monoclinic Pb3SSeTe (No. 12), P-for-S substitution (P(S)), 1/6 substitution by r2SCAN => a 14.56 Å, b-axis length 4.408 Å, c-axis lattice parameter 12.41 Å, average nearest-neighbor distance at the 6-coordinate dopant site 2.956 Å, volume change per atom -0.496 %
Ba2CaAu (P4/mmm), Zn substituting for Au, 1 in 8 by PBEsol => density of states within about 0.4 eV of the Fermi energy 1.024 states/eV per atom
monoclinic Ba2In2Bi2P (No. 12), Sb-for-Bi substitution (Sb(Bi)), 1/8 substitution by PET-OMat-S (machine-learned potential) => substitution energy -0.1 eV
nine-layer rhombohedral BaRuO3 by PBEsol => a 5.689 Å, c-axis lattice parameter 21.52 Å; vs experiment: a = 5.747, c = 21.602 Å (9R)
Cu2Ti3O8 (C2/m) by B3LYP (remark: not the ground state) => calculated maximum gap around the Fermi energy 3.070 eV, calculated gap between the highest occupied and lowest unoccupied levels 3.070 eV, maximum atom-resolved spin moment 0.735 μB
tetragonal IrCo2Ni2Al5(110) surface (No. 99), thickness t = 6.1 Å by PBEsol+DMFT => maximum long-time d-shell magnetic moment in the paramagnetic phase 0.323 μB, maximum instantaneous local moment of a d shell 1.406 μB, mass enhancement m*/m 1.373
monoclinic Cs2Ge3Te5(010) surface (No. 12), thickness t = 8.7 Å by PBEsol => conduction band minimum below the vacuum level 4.2 eV
Cr2NiB2 (P4/mbm), neutral B-on-Ni antisite, 40-atom cell by r2SCAN => average outward displacement of the defect's nearest neighbors -0.026 Å, maximum host-atom displacement Δr_max 0.064 Å
orthorhombic Ru3Rh(100) surface (No. 44), thickness t = 4.0 Å by HSE06 (remark: doubtful: it includes the strain energy of another functional's geometry) => E_surf 3.2 J/m2
monoclinic CaCdI4 (No. 12), two-dimensional crystal, number of layers: 2 by HSE06+D3 => calculated band-gap energy 3.5 eV
SnGeSeTe (Cc) by PBEsol => lowest zone-center optical phonon frequency (negative if imaginary) 41.99 cm⁻¹
orthorhombic Ga5AlP4Sb2 (No. 25), Si-for-Sb substitution (Si(Sb)), 1/8 substitution by PBEsol => substitution energy 0.5 eV
Mg3RhCu2, film with its surfaces parallel to the (110) planes, ~9 Å thick by HSE06 => work function Φ 3.9 eV
tetragonal W2MoGe2Si4(110) surface (No. 107), thickness t = 4.6 Å by r2SCAN => average nearest-neighbor distance ⟨d_NN⟩ 2.527 Å, z_max − z_min of the slab's atomic positions 3.140 Å, minimum nearest-neighbour distance 2.475 Å
monoclinic HfMoSn2Se8 (No. 12) by rev-vdW-DF2 => formation energy from the elements -0.5 eV atom⁻¹
hexagonal HfCu2Al(10-10) surface (No. 194), thickness t = 10.8 Å by HSE03 (remark: doubtful: it includes the strain energy of another functional's geometry) => E_surf 2.3 J/m2
In4GaTe3Se2 (R-3m), (11-20) surface, 4.2 Å film by HSE06 => density of states within about 0.2 eV of the Fermi energy 0.125 states/eV per atom
monoclinic PbHfO3(010) surface (No. 11), thickness t = 6.9 Å by HSEsol => calculated band-gap energy 4.1 eV; vs experiment: bulk PbHfO3 (perovskite, Pbam): band gap 3.4 eV (optical measurement)
orthorhombic HBiSe2O6 (No. 36), two-dimensional crystal, number of layers: 2 by SevenNet-l3i5+D3(BJ) (machine-learned potential) => cleavage energy 0.2 J/m2
Na2CdSnS4 (I-4), Sr substituting for Na (site 2 of 2), 1 in 8 by MS1 (remark: doubtful) => cell spin magnetic moment 0.443 μB, maximum atom-resolved spin moment 0.054 μB
Ni2InSn (Pmm2), neutral In vacancy (next to 2 In, 6 Ni and 1 Sn), 24-atom cell, from the pure elements by r2SCAN+SOC => ΔE_f 1.8 eV
Mg4Co (C2/c), (001) surface, 7.8 Å film by HISS => calculated band-gap energy 0.0 eV
L12 PdCu3, Sn-for-Pd substitution (Sn(Pd)), 1/8 substitution by HSE06 => substitution energy 0.2 eV
tetragonal Cs2ScCl5 (No. 123), Mg-for-Sc substitution (Mg(Sc)), 1/4 substitution by TM (remark: doubtful: it includes the strain energy of another functional's geometry) => substitution energy 3.8 eV
orthorhombic Rb2KOCl (No. 63), neutral vacant Rb site (Vac(Rb)), 30-atom host supercell by Hartree-Fock (remark: doubtful: the run may have ended in a false, metastable or unconverged electronic or spin state) => maximum atom-resolved spin moment 0.898 μB
trigonal Mg2SiO4 (No. 164), Sb-for-Si substitution (Sb(Si)), 1/6 substitution by HSE06 (remark: doubtful: it includes the strain energy of another functional's geometry) => substitution energy 7.2 eV
2H-WS2 (P63/mmc), La substituting for W, 1 in 8 by PBEsol (remark: doubtful: it includes the strain energy of another functional's geometry) => substitution energy 3.2 eV
orthorhombic AgGaS2(100) surface (No. 31), thickness t = 3.9 Å by PET-OMat-S (machine-learned potential) => E_surf 0.1 J/m2
monoclinic CaIrO4(010) surface (No. 14), thickness t = 10.3 Å by r2SCAN (remark: doubtful) => E_surf 0.9 J/m2
trigonal W2SeTe3 (No. 164), As-for-Se substitution (As(Se)), 1/8 substitution by r2SCAN+rVV10 (remark: doubtful) => substitution energy 1.4 eV
orthorhombic CuC2N3 (No. 63), F-for-N substitution (F(N)) (next to 1 C), x_F = 4.17% by HSE06+D3(BJ) => calculated maximum gap around the Fermi energy 3.404 eV, calculated gap between the highest occupied and lowest unoccupied levels 3.404 eV
orthorhombic Ba2CuF6 (No. 64), neutral vacant F site (Vac(F)) (3-fold site), 36-atom host supercell by BLYP => calculated maximum gap around the Fermi energy 2.552 eV, calculated gap between the highest occupied and lowest unoccupied levels 0.000 eV